| Compound | Symmetry | System | Functional | Remark | Result | measured |
|---|---|---|---|---|---|---|
| Th2S3-type Ti2O3 | Pnma | +1% biaxial strain in the (001) plane | SevenNet-0 (machine-learned potential) | - | mean atomic volume 9.3 Å^3/atom | unstrained Ti2O3 (R-3c): volume = 10.53 Å³/atom (diffraction) |
| PdAuPb4 | I422 | +2.4% biaxial strain in the (001) plane, other dimensions held | GGA-PBE | doubtful | energy difference ΔE with respect to the unstrained lattice 10.67 meV/atom | - |
| Au2In3Sb | R3m, #160 | ε_biax = -1.5% in the (0001) plane | PET-OMAD-S (machine-learned potential) | - | mean atomic volume 23.8 Å^3/atom | - |
| beta-Ti3Au | Pm-3n | +0.8% biaxial strain in the (001) plane | EAM (force field) | - | mean atomic volume 18.6 Å^3/atom | unstrained Ti3Au (Pm-3n): volume = 16.54 Å³/atom (diffraction) |